Compound, Space group, System, Functional, Remark, Result, experiment
Ba3Lu4O9, R32, "+2% biaxial strain in the (0001) plane, other dimensions held", DFT-PBEsol, -, lowest zone-center optical phonon frequency (negative if imaginary) 12.71 cm⁻¹; direction-averaged optical dielectric constant 4.369; long-wavelength index of refraction (isotropic average) 2.090; optical birefringence (extraordinary minus ordinary) 0.036, -
GaInO3, Cmc21, [100] axis strained uniaxially by -0.75%, rVV10, -, V/N 12.9 Å3/atom, unstrained GaInO3 (P63/mmc): volume = 11.42 Å³/atom (diffraction)
AgMn2GaSe4, I-42m, -, PET-OMat-S+D3(BJ) (machine-learned potential), not the ground state, E_form -0.41 eV atom⁻¹, -
Mg4O9Ta2, P63/m, -, hybrid DFT (HSE06), -, calculated Eg^dir 5.996 eV, -
Cu3SSeTl, C2/m, -, DFT (r2SCAN), -, theoretical density 7.397 g cm⁻³; mean distance to the closest neighbouring atom 2.460 Å; unit-cell edge length a 14.41 Å; length of lattice vector b 3.869 Å; c-axis length 8.714 Å; angle between the a and c axes of the conventional cell 110.7 degrees, -
Cd3MgS4, P3m1, [0001] axis strained uniaxially by +1.5%, DFT-PBEsol, -, lowest zone-center optical phonon frequency (negative if imaginary) 35.11 cm⁻¹; direction-averaged optical dielectric constant 5.620; long-wavelength index of refraction (isotropic average) 2.371, -
Ti2AgIn, P4/mmm, -, DFT-PBEsol, without LO-TO splitting, top zone-centre optical mode 251 cm⁻¹, -
CuPt7, Fm-3m, -, DFT (r2SCAN), without LO-TO splitting, top zone-centre optical mode 207 cm⁻¹, -
Al3Au4Ga, P4/mmm, -, rev-vdW-DF2, doubtful: it includes the strain energy of another functional's geometry, E_form -0.21 eV atom⁻¹, -
KCoTe2, R3m, -, DFT-PBEsol, -, lowest zone-center optical phonon frequency (negative if imaginary) 86.24 cm⁻¹, -
CLaMo2Si2, P4/mmm, -, DFT (r2SCAN), -, intrinsic resistivity at 300 K 51.4 micro-ohm cm, -
AlGaPoSe4, I-4, -, BLYP, -, electron band mass 0.29 m_e, -
AuNb2Ti3, P4/mmm, -, DFT-PBEsol, -, bulk modulus 152 GPa, -
AlLa3Tl2Y3Zn3, Imm2, -, MACE-MPA-0 (machine-learned potential), -, V/N 26.6 Å3/atom, -
AtBrClFr, R3m, -, PET-MAD-S 1.6 (machine-learned potential), -, V/N 40.2 Å3/atom, -
CaOTeZn, P63mc, -, GW (G0W0@r2SCAN), -, calculated Eg^dir 2.880 eV, -
Li3Co4Ni2Ge3, Imm2, -, HISS, -, D(E) averaged from about 0.4 eV below to about 0.4 eV above EF 0.152 states/eV per atom; enthalpy of mixing ΔH_mix from the Fm-3m end members LiCo2Ge and LiNi2Ge -21.86 meV/atom, -
AlN4PZn2, I-4, -, PET-OMAD-S (machine-learned potential), -, lowest zone-center optical phonon frequency (negative if imaginary) 166.1 cm⁻¹, -
Ga2PdRhTi2, P-6m2, -, TM, -, calculated band gap 0.00 eV, -
B2CrV, Amm2, -, PET-MAD-S 1.6 (machine-learned potential), -, lowest zone-center optical phonon frequency (negative if imaginary) 276.2 cm⁻¹, -
Sc3N2, C2/m, -, hybrid DFT (HSE06), -, V/N 14.0 Å3/atom, -
Cu2MgSc, Fm-3m, "+2% (111) biaxial strain, out-of-plane dimension fixed", hybrid DFT (HSE06), without LO-TO splitting, top zone-centre optical mode 258 cm⁻¹, -
Br4I2NbO2Ta, Cm, [001] axis strained uniaxially by +1.6%, HSEsol, -, calculated Eg^dir 1.785 eV, -
GeLiRuTa, F-43m, -, PET-OMat-S (machine-learned potential), -, E_form -0.40 eV atom⁻¹, -
diindium pentatelluride (In2Te5), I4/m, -, DFT (r2SCAN), without LO-TO splitting, top zone-centre optical mode 191 cm⁻¹, -
Ba2ZnCu, P4/mmm, -, PET-MAD-S 1.6 (machine-learned potential), -, bulk modulus 25 GPa, -
Cd5MgS6, Cm, (010)-plane biaxial strain: -1.2%, WC, -, strain energy Es 1.890 meV/atom; half-trace of the in-plane stress tensor (compression negative) -1.019 GPa, -
wurtzite boron monophosphide, P63mc, (0001)-plane biaxial strain: -2%, DFT (r2SCAN), -, V/N 11.2 Å3/atom, unstrained BP (F-43m): volume = 11.77 Å³/atom (diffraction)
CoIr10Ni, I4/mmm, -, PBEsol+DMFT, -, maximum long-time d-shell magnetic moment in the paramagnetic phase 0.864 Bohr magnetons; maximum equal-time d-shell moment 1.635 Bohr magnetons; quasiparticle mass enhancement factor m*/mb 1.415, -
S2Se2SnTi, P3m1, -, r2SCAN+rVV10, -, calculated Eg^dir 0.349 eV, -
As2CdLi2Mg, P-4m2, -, MACE-MPA-0 (machine-learned potential), -, lowest zone-center optical phonon frequency (negative if imaginary) 75.30 cm⁻¹, -
OsAsSb, Pmn21, -, DFT (r2SCAN), without LO-TO splitting, top zone-centre optical mode 286 cm⁻¹, -